According to r2SCAN, Ni₃PtFeMn (Pmmm) (2 + 2 superlattice) has a DOS within ~0.4 eV of E_F of 0.789 states/eV per atom, a spin polarization near the Fermi level of -47.40 % and a maximum spin magnetic moment on a single atom of 3.652 μ_B.
At the r2SCAN level, VGd₂AsO₈ (Pmma) (2 + 2 superlattice) (remark: doubtful) shows a directionally averaged hole effective mass (harmonic mean) of 2.054 mₑ.
At the PBEsol level, Ag₃Cu₃Ti₂ (Pmm2) (1 + 1 superlattice) shows a heat of formation of 0.02 eV/atom.
According to PET-MAD-S 1.6 (machine-learned potential), ZrS (P6₃/mmc) has a volume per atom of 17.9 A^3/atom. Experimentally, ZrS (P4/nmm) has a volume of 19.88 Å³/atom (diffraction).
At the r2SCAN level, Zn2Sn2Ge2P2BiAs (P1) (2 + 2 superlattice) shows a volume per atom of 23.4 A^3/atom.
According to PET-MAD-S 1.6 (machine-learned potential), InCuSeS (Pmm2) (1 + 1 superlattice) has a K_0 of 64 GPa.
At the TPSS level, ordered NbSe₀.₅S₀.₅ (Pmm2) (2 + 2 superlattice) shows a DOS within ~0.4 eV of E_F of 0.668 states/eV per atom.
According to LDA, Zn₄CuCaBaGe₃ (Pmm2) (1 + 1 superlattice) has a DOS within ~0.4 eV of E_F of 0.320 states/eV per atom.
At the HSE06 level, Ru3Co2Cu (P3m1) (remark: doubtful: it includes the strain energy of another functional's geometry) shows a heat of formation of 0.08 eV/atom.
At the r2SCAN level, BiFe₂Sr₂AsN (Cm) (1 + 1 superlattice) (remark: not the ground state; doubtful) shows a volume per atom of 20.4 A^3/atom.
At the LDA level, galena (PbS) shows a K_0 of 65 GPa. As measured, it has a bulk modulus of 62 GPa (cubic, polycrystal, 293 K).
At the PBEsol level, BiCs₂SbS₄ (P3m1) (3 + 3 superlattice) shows an electron band mass of 0.25 mₑ.